Computed values

orthorhombic AuO₂ (Cmcm), +3% biaxial strain in the (001) plane, other dimensions held; r2SCAN+rVV10; density of electronic states g(E) within roughly 0.2 eV on either side of the Fermi level: 0.759 states/eV per atom
hexagonal Hf₃Bi₂S₃ (P6̄2m); MS2; density of electronic states g(E) within roughly 0.2 eV on either side of the Fermi level: 0.226 states/eV per atom
cubic Fe₃Rh (Fm3̄m); WC; density of electronic states g(E) within roughly 0.2 eV on either side of the Fermi level: 0.720 states/eV per atom; average Fermi velocity: 2.707 10⁵ m/s; spin polarization P close to the Fermi level: 4.46 %; maximum atom-resolved spin moment: 2.749 μB
Cu2AuSn (F-43m); WC; density of electronic states g(E) within roughly 0.2 eV on either side of the Fermi level: 0.238 states/eV per atom; average Fermi velocity: 10.81 10⁵ m/s
monoclinic LaYRu₄As₄ (C2/m), on the lattice of LaYRu4P4; GGA-PBE; density of electronic states g(E) within roughly 0.2 eV on either side of the Fermi level: 0.441 states/eV per atom
ThSbTe (P4/nmm), +0.5% biaxial strain in the (001) plane; DFT-LDA; density of electronic states g(E) within roughly 0.2 eV on either side of the Fermi level: 0.466 states/eV per atom
ZrSn2Te6, sheet; GGA-PBE; density of electronic states g(E) within roughly 0.2 eV on either side of the Fermi level: 0.382 states/eV per atom
cubic Mn3Ga (Fm-3m); r²SCAN (remark: not the ground state); density of electronic states g(E) within roughly 0.2 eV on either side of the Fermi level: 0.944 states/eV per atom; average Fermi velocity: 3.389 10⁵ m/s; spin polarization P close to the Fermi level: -60.15 %; maximum atom-resolved spin moment: 3.815 μB [lab value: Mn3Ga (I4/mmm): ordered moment = 2 μB (powder, for Mn, neutron diffraction)]
tetragonal Pb₂TiTaO₆ (P4/mmm); rev-vdW-DF2; density of electronic states g(E) within roughly 0.2 eV on either side of the Fermi level: 0.304 states/eV per atom
tetragonal Sr₂ZrRuO₆ (I4/m), +2.4% biaxial strain in the (001) plane; r²SCAN; density of electronic states g(E) within roughly 0.2 eV on either side of the Fermi level: 0.262 states/eV per atom; spin polarization P close to the Fermi level: -100 %; maximum atom-resolved spin moment: 1.468 μB; E_strain: 14.01 meV/atom; average in-plane normal stress (+ tensile, − compressive): 6.955 GPa
Mo (P63/mmc); PBE+SOC; density of electronic states g(E) within roughly 0.2 eV on either side of the Fermi level: 1.343 states/eV per atom; average Fermi velocity: 4.941 10⁵ m/s; ΔE vs. BCC: 438.9 meV/atom
hexagonal SrGa₂ (P6/mmm), -1.5% uniaxial strain along [1-100]; SCAN; density of electronic states g(E) within roughly 0.2 eV on either side of the Fermi level: 0.393 states/eV per atom; average Fermi velocity: 6.144 10⁵ m/s; E_strain: 2.283 meV/atom; uniaxial stress (tension positive): -1.866 GPa
D022 TaNi3 (I4/mmm); GGA-PBE; density of electronic states g(E) within roughly 0.2 eV on either side of the Fermi level: 0.373 states/eV per atom; average Fermi velocity: 4.394 10⁵ m/s
NbCr3C4 (Pmmm); GGA-PBE; density of electronic states g(E) within roughly 0.2 eV on either side of the Fermi level: 0.816 states/eV per atom; spin polarization P close to the Fermi level: 47.21 %; maximum atom-resolved spin moment: 1.434 μB
trigonal Cu₃Co₂Ni (P3̄m1); revPBE; density of electronic states g(E) within roughly 0.2 eV on either side of the Fermi level: 0.987 states/eV per atom; spin polarization P close to the Fermi level: -70.52 %; maximum atom-resolved spin moment: 1.552 μB
rhombohedral LuWAs₃ (R3̄c), at 4 GPa; GGA-PBEsol; density of electronic states g(E) within roughly 0.2 eV on either side of the Fermi level: 0.638 states/eV per atom
TaHf2C3 (Immm); WC; density of electronic states g(E) within roughly 0.2 eV on either side of the Fermi level: 0.231 states/eV per atom
tetragonal Eu₂ZrTiO₆ (P4/mmm); LAK (remark: doubtful); density of electronic states g(E) within roughly 0.2 eV on either side of the Fermi level: 0.332 states/eV per atom; spin polarization P close to the Fermi level: 85.10 %
cubic Co₃Fe (Pm3̄m); DFT-LDA; density of electronic states g(E) within roughly 0.2 eV on either side of the Fermi level: 1.645 states/eV per atom; spin polarization P close to the Fermi level: -2.63 %; maximum atom-resolved spin moment: 2.113 μB
L21 Ru₂TiSn, on the lattice of Ru2FeSn; GGA-PBEsol; density of electronic states g(E) within roughly 0.2 eV on either side of the Fermi level: 0.099 states/eV per atom; VRH shear modulus G: 130.9 GPa; polycrystalline Young's modulus (Hill): 338.1 GPa; single-crystal elastic constant C11: 439.2 GPa; single-crystal elastic constant C12: 184.6 GPa; single-crystal elastic constant C44: 133.4 GPa
tetragonal Ga₃N₂Bi (I4̄m2); GGA-PBE; density of electronic states g(E) within roughly 0.2 eV on either side of the Fermi level: 0.325 states/eV per atom
orthorhombic PtPdSi₂ (Pmn2₁), on the lattice of PtNiSi2; AM05; density of electronic states g(E) within roughly 0.2 eV on either side of the Fermi level: 0.201 states/eV per atom
tetragonal ZrTi₄N₅ (I4/m), +2% biaxial strain in the (001) plane; GGA-PBEsol; density of electronic states g(E) within roughly 0.2 eV on either side of the Fermi level: 0.438 states/eV per atom; E_strain: 15.35 meV/atom; average in-plane normal stress (+ tensile, − compressive): 11.84 GPa
NbTi3Si2Ge2 (Pmmm); GGA-PBE; density of electronic states g(E) within roughly 0.2 eV on either side of the Fermi level: 0.617 states/eV per atom